[r2SCAN+rVV10] VF3 (Pm-3m), neutral missing F atom, 32-atom cell: mean density of states in a window of roughly ±0.4 eV centred on EF = 0.338 states/eV per atom, near-EF spin polarization = 100 %, net spin magnetisation per cell = 17 Bohr magnetons, largest atomic spin magnetic moment = 1.782 Bohr magnetons
[r2SCAN meta-GGA] (010) Cd2SSe surface (Pmmn), 11.0 Å film: calculated band gap = 0.49 eV
[HSE06 hybrid DFT] (010) ZrMnP surface (Pnma), 7.2 Å film (remark: doubtful: it includes the strain energy of another functional's geometry): γ_surf = 1.81 J/m^2
[vdW-DF3-opt1] Ti2WIn (P4/mmm), neutral missing W atom, 32-atom cell, from the pure elements (remark: doubtful: it includes the strain energy of another functional's geometry): formation energy = 2.31 eV
[r2SCAN+SOC] NbIr4Al5 (P4/mmm): mean density of states in a window of roughly ±0.4 eV centred on EF = 0.261 states/eV per atom
[DFT (PBEsol)] Ti2Sn (Cmcm), (001) surface, 11.1 Å film: vacuum work function = 4.24 eV
[HISS] wolframite-type NiMoO4 (P2/c) (remark: not the ground state): calculated largest eigenvalue gap in the neighborhood of the Fermi level = 3.922 eV, calculated ε(lowest unoccupied) − ε(highest occupied) = 3.922 eV, largest atomic spin magnetic moment = 1.773 Bohr magnetons; vs experimental value: band gap 1.7 eV (polycrystal, 295 K, optical reflectance edge); NiMoO4 (C2/m): ordered moment 1.45 μB (for Ni, 1.5 K, neutron powder diffraction)
[r2SCAN+SOC] Ta4V2C3 (P3m1), neutral V vacancy (site 1 of 2), 36-atom cell, from the pure elements: formation energy = 4.81 eV